| formula | symmetry | case | method | remark | result | measured |
|---|---|---|---|---|---|---|
| ordered Sr0.5Ca0.5O | P4/mmm | neutral native calcium interstitial (Ca_i), 32-atom supercell, referenced to the pure elements | MACE-MPA-0+D3(BJ) (machine-learned potential) | - | defect formation energy 3.77 eV | - |
| HfRhNiSn | F-43m | - | PBEsol | - | bulk elastic modulus 184 GPa | - |
| Sc5Co4Cu | P4/mmm | (110) surface, 6.5 Å film | HISS | - | calculated band gap 0.00 eV | - |
| HgAg4Ge2S7 | Cc | copper substitutional on silver (Cu_Ag) (site 2 of 4), substituted fraction x = 1/8 | OFR2 | - | calculated widest gap in the density of states around E_F 0.532 eV; calculated HOMO-LUMO gap 0.532 eV | - |
| Ca3Pt2In3 | P-62m | - | PBEsol | - | lowest zone-centre optic mode frequency (negative when imaginary) 50.71 cm-1 | - |
| ZnFe2MnN | P4/mmm | - | LDA | - | net magnetization 0.84 μB/atom | - |
| InIr2O6 | P-31m | (11-20)-oriented surface, 10.2 Å thick layer | SevenNet-l3i5 (machine-learned potential) | doubtful: the cells may differ in a second way, such as a distortion that only some of them made, so their differences needn't come from the stated change | surface formation energy 1.17 J/m^2 | - |
| Al3Ru2 | I4/mmm | silver substitutional on aluminum (Ag_Al) (next to 6 Al and 8 Ru), substituted fraction x = 1/15 | PBEsol | - | substitution energy 2.78 eV | - |
| InRuSc | I4mm | (110)-oriented surface, 11.8 Å thick layer | r2SCAN | - | calculated band gap 0.00 eV | - |
| K3ZrTa2O9 | P-3m1 | neutral K vacancy (site 2 of 2), 45-atom cell | HSE06 | - | electronic DOS in a window of about ±0.4 eV centered on the Fermi energy 0.376 states/eV per atom | - |
| TaTi2 | P6/mmm | (10-11)-oriented surface, 9.1 Å thick layer | r2SCAN | - | calculated band gap 0.00 eV | - |
| Zn4Cd2STe5 | P1 | lithium substitutional on zinc (Li_Zn) (site 2 of 4), substituted fraction x = 1/8 | WC | doubtful: it includes the strain energy of another functional's geometry | substitution energy -0.08 eV | - |
| CuScBaTe3 | P2_1/m | - | SevenNet-l3i5+D3(BJ) (machine-learned potential) | - | mean atomic volume 29.5 Å3/atom | - |
| CdCl2-type cobalt chloride | - | sheet, 2-layer-thick film | LDA | - | workfunction 6.08 eV | - |
| Ba2Ca2MnCoN4 | Cm | - | r2SCAN | - | largest atomic spin magnetic moment 1.914 μ_B | - |
| SrO2 (strontium peroxide) | Cmcm | bismuth substitutional on strontium (Bi_Sr), substituted fraction x = 1/12 | HSE06 | - | calculated widest gap in the density of states around E_F 1.691 eV; calculated HOMO-LUMO gap 1.691 eV; total magnetic moment per cell 1 μ_B; largest atomic spin magnetic moment 0.350 μ_B | - |
| NbVSr2O6 | C2/m | lanthanum substitutional on strontium (La_Sr), substituted fraction x = 1/6 | PBEsol | - | unit-cell parameter a 9.610 Å; b-axis lattice constant 5.546 Å; cell parameter along the c axis 5.574 Å; average of the 12 shortest interatomic distances from the doping site 2.746 Å; lattice volume change on a per-atom basis 0.601 % | - |
| Ag2S3 | Fdd2 | copper substitutional on silver (Cu_Ag), substituted fraction x = 1/12 | r2SCAN | - | substitution energy -0.22 eV | - |
| NbS2Br2 | C2/m | sheet, 3-layer-thick film | HSE06+D3 | - | calculated direct band gap 2.543 eV | - |
| Bi2Ge2O7 | C2/m | (110)-oriented surface, 17.0 Å thick layer | HSE06 | - | calculated direct band gap 3.428 eV | - |
| ordered ScP0.5As0.5 | R-3m | nitrogen substitutional on phosphorus (N_P), substituted fraction x = 1/13 | rev-vdW-DF2 | - | electronic DOS in a window of about ±0.4 eV centered on the Fermi energy 0.158 states/eV per atom | - |
| ordered InP0.4As0.6 | I-4m2 | - | r2SCAN+D4 | - | calculated band gap 0.48 eV | InP0.4As0.6 (alloy, F-43m): band gap 0.79 eV (film, 77 K, photoluminescence) |
| MgLi2GeTe4 | I-4 | neutral copper interstitial defect (Cu_i), 32-atom supercell, referenced to the pure elements | r2SCAN+SOC | doubtful: it includes the strain energy of another functional's geometry | defect formation energy 1.14 eV | - |
| Pt4Cr | I4/m | - | PBEsol | - | polycrystalline transverse sound velocity 2.449 km s⁻¹; θ_D from elastic constants 335.2 K | - |